Computed values

Cr1 Mo2 W1 [F-43m, cubic], -2.25% (001) biaxial strain; MACE-MPA-0 (machine-learned potential); cell volume per atom: 14.4 Å³/atom
Ni1 Si1 [Pmmn, orthorhombic], under +4.5% shear between [010] and [100]; MN12-SX; computed band gap: 0.00 eV [experiment: unstrained Ni1 Si1 (Pnma): band gap 0 eV (a metal, no gap)]
InGaAl2P2Sb2 [Pm]; PET-MAD-S 1.6 (machine-learned potential); longitudinal sound speed in the polycrystalline material: 4.820 km s⁻¹; polycrystalline transverse sound velocity: 2.691 km s⁻¹; Debye temperature from elastic constants: 301.5 K
La3 O2 S1 [P-3m1, trigonal]; HSE12s; density of states N(E) averaged over approximately E_F ± 0.2 eV: 0.325 states/eV per atom
Cs2 Se3 Sn1 [Cmcm, orthorhombic]; HSE06; crystallographic density D_x: 4.413 g cm⁻³; mean nearest-neighbour (NN) spacing: 2.951 angstrom; lattice parameter a: 13.43 angstrom; b: 9.573 angstrom; c: 7.275 angstrom; average Sn-site bond length (5 nearest neighbors): 2.634 angstrom
Sr5TeSe4 [I4/mmm], at 1 GPa; TM; computed band gap: 1.87 eV
As2 K1 Li1 Mg2 [P4mm, tetragonal]; r2SCAN; enthalpy of formation: -0.77 eV/atom
rutile GeO2 [P4_2/mnm, tetragonal], under +3% shear between [001] and [110]; PBEsol; lowest zone-center optical phonon frequency (negative if imaginary): 148.2 cm^-1; orientationally averaged electronic relative permittivity ε_r,∞: 4.469; direction-averaged n(0): 2.114 [experiment: unstrained GeO2 (P42/mnm): electronic permittivity 4.1 (in the basal plane); unstrained GeO2 (tetragonal, rutile, P42/mnm): refractive index 2.05]